C2SbTa in No. 160
functional: LDA
conduction-band effective mass: 0.51 m0

hexagonal NbSi2, ε_[1-100] = -1.5%, uniaxial
functional: PBEsol
volume: 14.2 Å3/atom
measured: unstrained NbSi2 (P6222): volume = 14.60 Å³/atom (diffraction)